{"compound": "orthorhombic Ca3 F2 Si1", "space_group": "Cmcm", "method": "PBE0", "computed E_g^dir [eV]": 2.273, "Voigt–Reuss–Hill shear modulus [GPa]": 27.68, "isotropic Young's modulus in the Voigt–Reuss–Hill (VRH) scheme [GPa]": 69.24, "Poisson's ratio (Hill)": 0.251, "v_L (polycrystal) [km/s]": 5.891, "polycrystalline shear wave velocity [km/s]": 3.398}
{"compound": "trigonal Al1 B1 N4 Sc2", "space_group": "P3m1", "method": "HSE06+BSE", "binding energy of the first direct exciton [eV]": 0.372, "excitation energy of the lowest-lying bright excitonic state [eV]": 3.462, "refractive index at λ = 589 nm from the Bethe–Salpeter equation": 2.570}
{"compound": "orthorhombic Ga3 In1 P4", "space_group": "Amm2", "method": "PBEsol", "average volume per atom [Å3/atom]": 22.6}
{"compound": "monoclinic Mg1 Pb2 Sn1 Te4", "space_group": "C2/m", "system": "at 3 GPa", "method": "PBEsol", "remark": "without LO-TO splitting", "highest Γ-point phonon frequency [1/cm]": 200}
{"compound": "CsCl-type ScCo", "method": "r2SCAN", "lattice parameter along the a axis [angstrom]": 3.140, "D_calc [g/cm3]": 5.571, "mean nearest-neighbor separation [angstrom]": 2.720, "observed": "a = 3.145 Å (diffraction)"}
{"compound": "cubic Cu1 Pd7", "space_group": "Fm3̄m", "method": "r2SCAN+rVV10", "N(E) within ~0.2 eV of E_F [states/eV per atom]": 1.421}
{"compound": "Zr3Ru3Ir3AlIn2", "space_group": "Imm2", "method": "MACE-MPA-0 (machine-learned potential)", "average volume per atom [Å3/atom]": 16.7}
{"compound": "monoclinic As1 Mg4 N6 P1", "space_group": "Cm", "method": "PBEsol+D3", "remark": "doubtful: it includes the strain energy of another functional's geometry", "enthalpy of mixing ΔH_mix from the Cmc21 end members Mg₂PN₃ and Mg₂AsN₃ [meV atom⁻¹]": 6.643}